Computed values

Within PET-OMat-S+D3(BJ) (machine-learned potential), InGa5Te3Se3 (Cm) (at 1.5 GPa) is found to have a volume of 26.4 Å³/atom. Sc3TiO (Pm-3m) was studied in LDA (remark: not the ground state; doubtful: differences from other cells or methods may come from unequal k-meshes, smearings or other settings), where its largest spin moment on one atom equals 0.000 μB. Ag5Pt (P-62m) was studied in PBEsol, where its formation energy equals 0.01 eV/atom. C10H4Br2N4S4 (P21/c) (external pressure of 3 GPa) was studied in rVV10 (remark: doubtful), where its hole mass (harmonic mean over directions) equals 1.098 m_e. K2ScInO4 (P-6m2) (+2% biaxial strain in the (0001) plane) was studied in HSE06, where its theoretical smallest direct gap equals 3.762 eV, its energy relative to the unstrained cell equals 8.841 meV/atom and its mean in-plane stress, positive in tension equals 5.076 GPa. Within r2SCAN+D3(BJ)-ATM, Ge2H8NO2P (P21/c) (remark: doubtful) is found to have a hole mass (harmonic mean over directions) of 4.134 m_e. As measured, SiO2 (amorphous) has an electron mass of 0.5 m_e (film, tunnelling effective mass, thermally grown thin oxide, Fowler-Nordheim tunnelling). Within rSCAN, alpha-cristobalite SiO2 (shear strain of +1.5% between the [001] and [110] directions) is found to have a mean electron effective mass of 0.53 m_e. HfZr3SiO10 (R3m) was studied in r2SCAN, where its volume equals 10.3 Å³/atom. Within M08-SO, CoCl2 (P-3m1) is found to have a net magnetic moment of 1.00 μB/atom. Al3Ir3NbTa2 (Amm2) was studied in optB88-vdW, where its density of states within about 0.2 eV of the Fermi level equals 0.423 states/eV per atom. SrPtCuGa2 (P4/nmm) (+1.5% biaxial strain in the (001) plane) was studied in r2SCAN, where its lattice constant a equals 4.475 Å, its lattice constant c equals 9.736 Å, its density equals 8.273 g/cm³, its mean distance to the nearest neighbour equals 2.666 Å, its shortest distance from Sr to its first shell of neighbours equals 3.269 Å and its longest distance from Sr to its first shell of neighbours equals 3.755 Å. Bi3S4 (R-3m) (-1.6% (0001) biaxial strain) was studied in LDA, where its volume equals 24.5 Å³/atom. Within mBEEF, MnZrGe (P-62m) is found to have a density of states within about 0.2 eV of the Fermi level of 0.400 states/eV per atom, a spin polarisation near the Fermi level of 22.64 % and a largest spin moment on one atom of 3.358 μB. Within HSE06+D3(BJ), VSe5 (Cmcm) (antiferromagnetic order between adjacent (001) planes) is found to have a net magnetic moment of 0.00 μB/atom. Measurements on unstrained MnMoO4 (C2/m) find a volume of 14.23 Å³/atom (diffraction). Within PBEsol, wolframite-type MnMoO4 (P2/c) (-1.5% biaxial strain in the (001) plane) is found to have a volume of 10.7 Å³/atom. Cu5Ni6Rh (Immm) was studied in TM (remark: doubtful: it includes the strain energy of another functional's geometry), where its formation energy equals 0.05 eV/atom.